Crystal  Symmetry  Case  experiment  Functional  Remark  Result
BaSrAg2Sb2  P-3m1  -  -  TASK  -  calculated band gap 0.69 eV
MnAl  P4/mmm, No. 123  ↑↑↓  -  GGA-PBEsol  -  net magnetic moment 0.29 μB per atom
YPd5S  P4/mmm, No. 123  -  -  MACE-MPA-0 (machine-learned potential)  -  elastic constant C44 31.91 GPa; Poisson's ratio (Hill average) 0.356; longitudinal speed of sound in a polycrystal 4.281 km/s; transverse speed of sound in a polycrystal 2.027 km/s; elastic Debye temperature 264.2 K
Ba2LuRuO6  Fm-3m  started as P-1  ordered moment = 2.43 μB (powder, for Ru, 5 K, elastic neutron scattering)  rSCAN  not the ground state  largest spin moment on one atom 2.025 μB
LiAgScAlS4  I-4, No. 82  with the lattice vectors of LiAgAlGaS4  -  HSE  -  calculated band gap 3.56 eV
YAgS2  C2/m  -  -  r²SCAN  -  bulk modulus 55 GPa
ordered Ta0.5Nb0.5W3  P4/mmm, No. 123  -  -  HSE  -  elastic constant C33 507.4 GPa; elastic constant C44 110.9 GPa; Poisson's ratio (Hill average) 0.310; longitudinal speed of sound in a polycrystal 5.154 km/s; transverse speed of sound in a polycrystal 2.703 km/s; elastic Debye temperature 355.6 K
Ce2PdPt5Al4  Cmmm, No. 65  -  -  PET-OMat-S (machine-learned potential)  without LO-TO splitting  highest zone-center phonon frequency 397 cm⁻¹
Mn5PtPdNi3  Amm2, No. 38  -  -  r²SCAN  -  density of states within about 0.2 eV of the Fermi level 0.344 states/eV per atom; spin polarisation near the Fermi level -16.22 %; largest spin moment on one atom 4.031 μB
BeHg2ZnTe4  R3m, No. 160  -  -  GGA-PBEsol  without LO-TO splitting  highest zone-center phonon frequency 458 cm⁻¹
ZnSb2Te  R3m, No. 160  -  -  rev-vdW-DF2  -  volume 31.5 Å³ per atom
FeMn3Ni3  P1, No. 1  -  -  HSE  -  calculated band gap 0.00 eV